GdOs$_2$As$_2$ (P4/nmm, no. 129)
functional: PBE+U
largest spin moment on one atom: 6.910 μB

Pt$_7$Si$_4$ (Imm2, no. 44), under biaxial strain of +1% in the (100) plane
functional: DFT-PBEsol
longest distance from Pt to its first shell of neighbours: 2.957 Å
strain normal to the (100) plane: -1.499 %

CuCl2 (Fm-3m)
functional: PBE+D3
remark: doubtful: it includes the strain energy of another functional's geometry
energy relative to the P21/c structure: 416.4 meV/atom

BaSrPb$_2$O$_6$ (P4/mmm, no. 123)
functional: DFT-PBE
volume: 16.1 Å³/atom

ordered Sn$_{0.1}$Si$_{0.4}$Ge$_{0.5}$ (R3m, no. 160), under biaxial strain of -1% in the (0001) plane
functional: DFT-PBE
strain normal to the (0001) plane: 0.443 %

LiHF$_2$ (R-3m, no. 166)
functional: DFT-PBEsol
remark: without LO-TO splitting
highest zone-center phonon: 1774 cm-1

PbZrO$_3$ (P4mm, no. 99), under biaxial strain of -0.75% in the (001) plane
functional: DFT-PBE
remark: without LO-TO splitting
highest zone-center phonon: 544 cm-1

hcp Ir (P63/mmc)
functional: TPSS
volume: 14.4 Å³/atom
measured: Ir (Fm-3m): volume 14.15 Å³/atom (diffraction)

rhombohedral perovskite KNbO$_3$, at 2 gigapascals
functional: SevenNet-0 (machine-learned potential)
volume: 13.4 Å³/atom
measured: KNbO3 (P4mm) at ambient pressure: volume 12.98 Å³/atom (diffraction)

Bi$_2$Ga$_2$As$_3$Br$_3$, sheet
functional: vdW-DF-cx
remark: doubtful
ionization potential: 5.76 eV

cubic CaTiO3 (Pm-3m)
functional: DFT-PBEsol
remark: doubtful
hole mass (harmonic mean over directions): 1.116 m_e

SiGe5N8 (Pm), +1.5% uniaxial strain along [001]
functional: r2SCAN+D3(BJ)-ATM
energy relative to the unstrained cell: 2.028 meV/atom
uniaxial stress, positive in tension: 3.675 GPa

ordered Sn$_{0.5}$Ge$_{0.5}$S (P4/mmm, no. 123)
functional: DFT-PBEsol
formation energy: -0.33 eV/atom

ScBN2 (Amm2)
functional: rev-vdW-DF2
density of states within about 0.4 eV of the Fermi level: 0.041 states/eV per atom

PdAl$_2$Ge$_2$ (P-3m1, no. 164)
functional: PET-OMat-S (machine-learned potential)
elastic constant C44: 11.15 GPa
Poisson's ratio (Hill average): 0.461
longitudinal speed of sound in a polycrystal: 3.930 km/s
transverse speed of sound in a polycrystal: 1.064 km/s
elastic Debye temperature: 137.0 K

Cd$_2$Sn$_2$S$_3$Te (Pmmm, no. 47)
functional: DFT (LDA)
remark: doubtful: it includes the strain energy of another functional's geometry
formation energy: -0.43 eV/atom

SrInVO$_4$ (I4mm, no. 107), at 5 gigapascals
functional: WC
calculated band gap: 0.00 eV

Nb$_4$VN$_5$ (P-6m2, no. 187), under biaxial strain of +1% in the (0001) plane
functional: DFT-PBE
density of states within about 0.2 eV of the Fermi level: 0.147 states/eV per atom

SnSi$_3$C$_2$Ge$_2$ (P3m1, no. 156)
functional: DFT (LDA)
density of states within about 0.2 eV of the Fermi level: 0.196 states/eV per atom

CaPbTi$_2$O$_6$ (P4/mmm, no. 123)
functional: DFT-PBEsol
formation energy: -2.81 eV/atom

Bi$_2$Sc$_2$SeS$_3$Te$_2$, sheet
functional: revPBE
ionization potential: 5.84 eV

ZrSiN$_2$O (Cm, no. 8)
functional: DFT (LDA)
remark: doubtful: it includes the strain energy of another functional's geometry
formation energy: -2.02 eV/atom

CaMgAsI (Pmm2)
functional: DFT-PBE
electron effective mass: 0.21 m_e

cubic SrTiO3 (Pm-3m), +1.5% uniaxial strain along [001]
functional: GW (G0W0 from PBE)
calculated band gap: 3.12 eV
measured: unstrained SrTiO3 (Pm-3m): band gap 3.2 eV (powder, photoelectrochemical photocurrent spectrum)

Ga$_4$N$_3$As (P3m1, no. 156)
functional: DFT-r2SCAN
volume: 13.8 Å³/atom

Mn$_3$Fe$_4$Ni (C2/m, no. 12)
functional: DFT-PBEsol
magnetic moment: 1.59 μB/atom

GaSbSTe$_2$, sheet
functional: HSE03
calculated band gap: 0.65 eV

ordered W$_{0.5}$Mo$_{0.5}$O$_3$, sheet, isotropic in-plane strain of +0.75%
functional: PET-OMat-S (machine-learned potential)
energy relative to the unstrained cell: 1.482 meV/atom
mean in-plane stress, positive in tension: 1.714 N/m

In$_3$Ga$_2$AlAs$_6$ (C2, no. 5)
functional: DFT-PBEsol
remark: doubtful: the gap is so narrow that the bands may be crossed or inverted
calculated smallest direct gap: 0.110 eV

W2Mo2S5Se3, sheet, +3.6% uniaxial strain in its plane, at right angles to a shortest lattice vector
functional: MS2
remark: doubtful
ionization potential: 5.42 eV

ZrTi$_4$Nb$_3$N$_8$ (R3m, no. 160), at 20 gigapascals
functional: DFT-r2SCAN
volume: 9.7 Å³/atom

chalcopyrite CdGeAs$_2$, ε$_{biax}$ = +1.5% in the (001) plane, all other strains zero
functional: DFT-r2SCAN
mean distance to the nearest neighbour: 2.522 Å
shortest distance from As to its first shell of neighbours: 2.469 Å
longest distance from As to its first shell of neighbours: 2.681 Å